Computed values

| Compound | Space group | Case | Method | V/N [Å3/atom] | measured |
|---|---|---|---|---|---|
| NbZr2GeO8 | P-4m2, tetragonal | - | DFT-PBE | 11.3 | - |
| wurtzite Si0.5Ge0.5 | - | -1.6% biaxial strain in the (0001) plane | DFT-PBE | 21.5 | - |
| CsGeI2Br | Pmmm, orthorhombic | - | DFT-PBEsol | 37.5 | - |
| Ag2AlGaTe4 | I-4, tetragonal | - | DFT (r2SCAN) | 30.7 | - |
| ordered Cd0.5Zn0.5S | R3m, rhombohedral | - | MACE-MPA-0+D3(BJ) (machine-learned potential) | 22.2 | - |
| InBP2 | P3m1, trigonal | - | DFT-PBE | 18.4 | - |
| ordered SnSe0.2Te0.8 | I4/mmm, tetragonal | - | DFT-PBE | 32.4 | - |
| K2AgAsI6 | Fm-3m | at 2 GPa | DFT-PBE | 37.2 | - |
| SrAgFeO3 | P2/m, monoclinic | - | SevenNet-0 (machine-learned potential) | 15.7 | - |
| Ca2HfPbO6 | P4/mmm, tetragonal | - | DFT-PBEsol | 14.0 | - |
| ordered Mg0.5Cd0.5Se | R3m, rhombohedral | +0.5% biaxial strain in the (10-10) plane | DFT-PBEsol | 27.3 | - |
| InBNAs | R3m, rhombohedral | at 2 GPa | DFT (LDA) | 14.1 | - |
| Zr2SeTe3 | P3m1 | +1% biaxial strain in the (0001) plane | rev-vdW-DF2 | 29.5 | - |
| IrTiSi4 | R-3m, rhombohedral | at 2 GPa | DFT-PBEsol | 15.4 | - |
| Cd2ZnSeTe2 | Imm2, orthorhombic | - | DFT-PBEsol | 30.1 | - |
| β-CoAl | - | - | EAM (force field) | 10.9 | - |
| CuBiC2O6 | R-3, rhombohedral | - | DFT-PBEsol | 11.4 | - |
| HgBiO2 | P4mm, tetragonal | at 8 GPa | DFT-PBE | 16.2 | - |
| CsTlI3 | Pm-3m, cubic | - | DFT-PBE | 49.7 | - |
| NbMoN2 | Imm2, orthorhombic | +3% biaxial strain in the (001) plane | DFT-PBE | 11.1 | - |
| Hf2TiVO8 | Cm, monoclinic | -1.5% uniaxial strain along [001] | DFT-PBEsol | 13.1 | - |
| MgHg2S2Se | P3m1, trigonal | at 2 GPa | DFT-PBE | 25.9 | - |
| ordered W0.5Mo0.5O3 | P4/mmm, tetragonal | - | SevenNet-l3i5 (machine-learned potential) | 14.3 | - |
| Ta3AlC2 MAX phase | - | +1% biaxial strain in the (0001) plane | DFT-PBE | 13.6 | unstrained Ta3AlC2 (P63/mmc): volume 13.32 Å³/atom (293 K, diffraction) |
| AlN | F-43m, cubic | - | DFT-PBE | 10.7 | AlN (P63mc): volume 10.43 Å³/atom (diffraction) |
| InTe | I4/mcm | - | DFT-PBEsol | 30.4 | InTe (Fm-3m): volume 29.22 Å³/atom (diffraction) |
| YAl2N3 | Immm, orthorhombic | - | DFT-PBE | 10.8 | - |
| ZnGe2SnO5 | P3m1 | - | rVV10 | 15.1 | - |
| ScIn2AlO6 | R3, rhombohedral | -1% uniaxial strain along [0001] | MACE-MPA-0 (machine-learned potential) | 11.5 | - |
| Sc2V2PtCu | P4/mmm, tetragonal | - | DFT-PBEsol | 16.0 | - |
| Sr2ZrSnO6 | P4/mmm | - | rigid-ion Morse (force field) | 14.0 | - |
| MgS | R3m | - | PBE+D3(BJ) | 22.7 | MgS (Fm-3m): volume 17.61 Å³/atom (diffraction) |